Calculated properties

Compound, Symmetry, experiment, Functional, Result
Mn2Rh3Ge, I4/mmm, -, r²SCAN+rVV10, volume 13.7 Å^3/atom
Y(BH4)Br2, C2/m, -, r²SCAN+rVV10, ΔHf -0.91 eV per atom
Mn2TiRuO6, P1, -, r²SCAN+U, density 5.39 g cm⁻³; formation energy with respect to competing phases 43 meV atom⁻¹
sodium diselenide, P6_3/mmc, -, HSE, volume 25.6 Å^3/atom
BaB2C2, I4/mcm, -, r²SCAN, ΔHf -0.30 eV per atom
V3HBr5, Cmcm, -, r²SCAN+U+rVV10, volume 24.1 Å^3/atom
RbCdAuS2, Pcca, -, HSE, calculated lowest direct bandgap 3.37 eV
ZrNi2Se, P6_3/mmc, -, GGA-PBE, volume 14.9 Å^3/atom
NaInTe2, I4/mcm, -, r²SCAN+rVV10, ΔHf -0.73 eV per atom
rhombohedral Ba2BiTaO6, -, -, G0W0 from r²SCAN (with r²SCAN's spin-orbit coupling added), calculated lowest direct energy gap at the G0W0 level including spin–orbit interaction 3.35 eV; calculated difference between the direct and fundamental band gaps (G0W0+SOC) 0.04 eV
sulphur difluoride, P4_12_12, -, r²SCAN+D4, net spin moment 0.00 μB per atom
Ac6CoInGe, Immm, -, r²SCAN, ΔHf -0.32 eV per atom
CsCu2F7, I4/mmm, -, r²SCAN, ΔHf -1.98 eV per atom
RbLaEuF6, P3, -, r²SCAN, density 5.74 g cm⁻³; formation energy with respect to competing phases 3 meV atom⁻¹; E_coh 5.38 eV per atom
Cs2Ba4Si2O8(O2), I4/m, -, r²SCAN, ΔHf -2.68 eV per atom
KCoS2, C2/c, -, r²SCAN, density 2.80 g cm⁻³; E_coh 3.69 eV per atom; density of states at the Fermi level 0.274 per eV per atom
CoFe2RuO6, R3, -, r²SCAN+U, net spin moment 0.50 μB per atom
FrSrSb, P63/mmc, -, HSE, calculated lowest direct bandgap 1.21 eV
RbZnSb, P6_3/mmc, -, GGA-PBE, net spin moment 0.00 μB per atom
manganese diiodide, P-3m1, formation enthalpy = -59 kcal/mol (298 K), r²SCAN+U, ΔHf -0.86 eV per atom
CaPtO3, R-3, -, vdW-DF3-opt2, ΔHf -1.73 eV per atom
PO2Br, Pc, -, r²SCAN+rVV10, volume 18.7 Å^3/atom
SrNi, P63/mmc, -, r²SCAN, volume 29.8 Å^3/atom
TaBS, R3m, -, HSE, electronic band gap at the HSE06 level 0.00 eV
La2Mn7O10, I-4m2, -, r²SCAN+U, site magnetic moment (max.) 4.01 Bohr magnetons; μ_0M_s 0.22 T; energy by which FM order is favored over the best competing order -157 meV per magnetic atom
BaLu2O4, Fd-3m, -, r²SCANh, net spin moment 0.00 μB per atom
V3Al, Pm-3m, -, r²SCAN, density 5.41 g cm⁻³; E_coh 4.52 eV per atom; density of states at the Fermi level 1.18 per eV per atom
Ti3VCo2B4, Cmmm, -, r²SCAN, K0 221 GPa
tellurium trioxide, Fddd, TeO3 (R-3c): volume = 11.27 Å³/atom (diffraction), GGA-PBE, volume 14.9 Å^3/atom
BaFe2TeSe2, Pm, -, r²SCAN, density 5.44 g cm⁻³; formation energy with respect to competing phases -7 meV atom⁻¹
NaMgPO4·H2O, Pmn2_1, -, DD-r²SCANH, excess of the smallest direct bandgap over the fundamental bandgap at the DD-r2SCANH level 0.02 eV
Rb2BaOsO6, Fm-3m, -, r²SCAN, density 5.59 g cm⁻³; formation energy with respect to competing phases 4 meV atom⁻¹; E_coh 4.66 eV per atom